Calculated properties

At the r²SCAN level, Rh2O3(II)-type gallium(III) oxide (+0.5% (010) biaxial strain) shows a volume of 9 Å³/atom. As measured, unstrained Ga2O3 (C2/m) has a volume of 10.44 Å³/atom (273 K, diffraction).

According to RS-DDH, Ga4Te3Se in Pm has a calculated smallest direct gap of 1.223 eV.

According to r²SCAN, B3 beryllium selenide (+1.6% (110) biaxial strain) has a calculated band gap of 3.0 eV. Measurements on unstrained BeSe (adamantine, F-43m) find a band gap of 4.3 eV (300 K).

At the HSE06+BSE level, cubic aluminum nitride in #225 (+0.5% (001) biaxial strain) shows a refractive index at 589 nm with excitons of 2.392. Experiment gives unstrained AlN (wurtzite, P63mc) a refractive index of 2.2 (300 K).

According to PBEsol, tetragonal platinum(II) sulfide in #131 (-4.5% (100) biaxial strain) has an energy relative to the unstrained cell of 80.82 meV/atom and a mean in-plane stress, positive in tension of -16.34 GPa.

At the PBEsol level, tetragonal Hf4InN4 in #87 (remark: without LO-TO splitting) shows a highest zone-center phonon frequency of 553 cm-1.

According to HSE06+D3(BJ), Lu3H3I2ClBr3 in Cm has a volume of 21 Å³/atom.

According to HSE06, monoclinic SnPbSTe in #11 has a lattice constant a of 7.571 Å, a lattice constant b of 4.365 Å, a lattice constant c of 7.684 Å, a density of 6.757 g/cm³, a mean distance to the nearest neighbour of 2.895 Å and a β of the conventional cell of 110.0 °.

According to MACE-MPA-0+D3(BJ) (machine-learned potential), Ba2InBiO6 in Fm-3m has a formation energy of -2.1 eV/atom.

At the PET-OMAD-S (machine-learned potential) level, Cu2Sn3 in P-3m1 shows a formation energy of 0.1 eV/atom.

At the r²SCAN level, rhombohedral AlGa3Zn2O8 in #166 (-3% (0001) biaxial strain) shows a strain normal to the (0001) plane of 2.000 %.

At the PBEsol level, pyrite-type SiN2 (-1% axial strain in the [111] direction) shows a lowest optical phonon at the zone centre (negative if imaginary) of 403.7 cm⁻¹, a mean electronic relative permittivity of 5.559, a long-wavelength refractive index (mean over directions) of 2.358 and a birefringence (extraordinary less ordinary index) of -0.014.

At the HSE12s level, orthorhombic La5SbP4 in #71 shows a calculated band gap of 0.0 eV.

At the r²SCAN level, tetragonal Zn2AuSrGe in #107 (same cell size and shape as CaAuZn2Ge) shows a phonon-limited resistivity at 300 K of 12 μΩ cm.

According to LDA, cubic PdNa2H6 in #225 (+1% axial strain in the [001] direction) has a mean electronic relative permittivity of 3.639, a long-wavelength refractive index (mean over directions) of 1.907 and a birefringence (extraordinary less ordinary index) of -0.001.

At the LAK level, tetragonal NaRb5S2Te in #123 shows a volume of 50 Å³/atom.

According to r²SCAN, tetragonal Ga2La3 in #139 (same cell size and shape as La3Cd2) has a lowest optical phonon at the zone centre (negative if imaginary) of 45.25 cm⁻¹.

At the PBEsol level, tetragonal AlZr2 in #140 (+1.5% axial strain in the [100] direction) shows a lowest optical phonon at the zone centre (negative if imaginary) of 81.14 cm⁻¹.

At the PBEsol level, Sc6Bi2SbS3 in C2/m (+1.6% uniaxial strain along [010]) shows a volume of 21 Å³/atom.

At the HSE06 level, tetragonal AgLaOSe in #129 (-1% axial strain in the [001] direction) shows a calculated smallest direct gap of 2.168 eV, an energy relative to the unstrained cell of 0.401 meV/atom and a uniaxial stress, positive in tension of -0.634 GPa.

At the HSE06@PBE level, RbLiSe in P4/nmm shows a calculated band gap of 3.4 eV.

At the PBEsol level, triclinic AlInCu2SeS3 in #1 shows a bulk modulus of 79 GPa.

According to PBEsol, monoclinic CrY2N3 in #12 has a highest zone-centre vibration of the computed cell of 687.7 cm⁻¹ and a largest spin moment on one atom of 2.470 μB.

According to SevenNet-l3i5 (machine-learned potential), cubic SnCuAgSc in #216 has a volume of 18 Å³/atom.

At the PET-MAD-S 1.6 (machine-learned potential) level, hexagonal SiGe in #186 (-0.5% (10-10) biaxial strain) shows a lowest optical phonon at the zone centre (negative if imaginary) of 64.63 cm⁻¹.

At the PBEsol level, alpha-lead dioxide in #60 (+2.4% shear deformation between [001] and [100]) shows an energy relative to the unstrained cell of 1.195 meV/atom and a shear stress of 1.162 GPa.

According to r²SCAN, orthorhombic MoHfGe in #62 (+1.5% axial strain in the [010] direction) has a longest distance from Hf to its first shell of neighbours of 3.145 Å and a mean transverse strain of -0.508 %.

At the r2SCANh level, coloradoite (mercury telluride) (under 2 GPa) shows a volume of 34 Å³/atom. As measured, HgTe (F-43m) at ambient pressure has a volume of 33.85 Å³/atom (diffraction).

At the PBEsol level, B33 NiTi in Cmcm (-1.5% biaxial strain in the (001) plane, other dimensions held) shows a lowest optical phonon at the zone centre (negative if imaginary) of 158.9 cm⁻¹.

According to PBEsol, tetragonal SnZnAgNaS4 in #82 has a lowest optical phonon at the zone centre (negative if imaginary) of 49.32 cm⁻¹.

According to r²SCAN, monoclinic ZnAg2SiS2TeSe in #8 has a mean electron effective mass of 0.16 m_e.

At the r²SCAN level, tetragonal VY2AsO8 in #119 shows a density of 4.508 g/cm³, a mean distance to the nearest neighbour of 1.803 Å, a lattice constant a of 7.101 Å, a lattice constant c of 6.307 Å, a mean distance from V to its 4 nearest neighbours of 1.711 Å and a mean distance from As to its 4 nearest neighbours of 1.696 Å.